| Compound | Space group | Case | Theory | Remark | Result | lab value |
|---|---|---|---|---|---|---|
| FeMoNi2 | P4/mmm | - | r²SCAN | doubtful | Fermi velocity averaged over the Fermi surface 3.559 10⁵ m/s; spin polarization near the Fermi level -17.49 % | - |
| gray Se | - | - | PET-OMat-S (machine-learned potential) | - | V/N 30 Å³/atom | volume 27.10 Å³/atom (diffraction) |
| γ-In2S3 | - | -2% biaxial strain in the (0001) plane | LDA (VWN) | - | theoretical Eg^dir 0.875 eV | unstrained In2S3 (β, I41/amd): smallest direct gap 2.0 eV (300 K, optical) |
| GaInO3 | Cm | - | HSE06@PBE | - | theoretical band gap 2.7 eV | GaInO3 (β-Ga2O3 type, C2/m): band gap 3.3 eV (approximate) |
| Ta2W | Fmmm | -0.75% uniaxial strain along [100] | r2SCAN+rVV10 | - | DOS near EF (about ±0.2 eV) 0.864 states/eV per atom; Fermi velocity averaged over the Fermi surface 5.873 10⁵ m/s | - |
| Al6As5P | P3m1 | - | SevenNet-l3i5 (machine-learned potential) | without LO-TO splitting | highest optical phonon frequency at Γ 414 cm-1 | - |
| GeSi | I-4m2 | - | PBEsol | without LO-TO splitting | highest optical phonon frequency at Γ 471 cm-1 | Si0.5Ge0.5 (diamond-type random alloy, Fd-3m): highest zone-centre phonon 490 cm⁻¹ (film, 300 K, Raman scattering) |
| HfSi4Ta3 | Pmmm | - | PBEsol | - | V/N 16 Å³/atom | - |